DFT results

monoclinic HfS₂Se₂Zr (space group Cm) (uniaxial strain ε = +2.25% along [001]) was studied in PBE+D3(BJ), where its lattice constant a equals 13.47 Å, its lattice constant b equals 3.659 Å, its lattice constant c equals 6.499 Å, its density equals 5.840 g/cm³, its mean distance to the nearest neighbour equals 2.589 Å and its shortest distance from Se to its first shell of neighbours equals 2.671 Å. tetragonal Cl₂Ga₂O₅Sr₃ (space group I4/mmm) was studied in DFT-LDA, where its volume equals 14.6 Å³/atom. As measured, Cl2Ga2O5Sr3 (P21) has a volume of 18.25 Å³/atom (diffraction).